DFT results

Crystal; Space group; Case; measured; Method; Result
GaAlO3; Pm-3m; -; -; AM05; density of states within about 0.2 eV of the Fermi level 0.419 states/eV per atom
FeCoPdNi; Pmmm; uniaxial strain ∥ [100]: -1%; unstrained Fe0.25Co0.25Ni0.25Pd0.25 (alloy, Fm-3m): saturation moment per atom = 1.458 μB (50 K, isothermal magnetization curve); PBE; net moment 1.38 μB per atom
Hf2ZrTi2N5; Imm2; biaxial ε∥ = -1.6%, (100) plane; -; MACE-MPA-0 (machine-learned potential); volume 10.9 Å³ per atom
Cu3Mg2CdSb4; P-42m; at p = 2 GPa; -; PBE; density of states within about 0.2 eV of the Fermi level 0.369 states/eV per atom
ordered Ge0.25Si0.75; R3m; biaxial ε∥ = +2%, (0001) plane; -; PBE; lowest optical phonon at the zone centre (negative if imaginary) 94.68 cm⁻¹
Sn3GeSi2; P3m1; biaxial ε∥ = -1%, (10-10) plane; -; PBE; "lattice constant c 10.47 Å; density 4.776 g/cm³; mean distance to the nearest neighbour 2.555 Å; shortest distance from Sn to its first shell of neighbours 2.613 Å; longest distance from Sn to its first shell of neighbours 2.844 Å; strain normal to the (10-10) plane 0.601 %"
2H-tungsten diselenide; -; biaxial ε∥ = -0.5%, (0001) plane; -; PBE+D3(BJ); "lowest optical phonon at the zone centre (negative if imaginary) 27.12 cm⁻¹; mean electronic relative permittivity 13.07"
ordered Mg0.5Zn0.5O; P3m1; -; -; PBEsol; energy of formation -2.10 eV per atom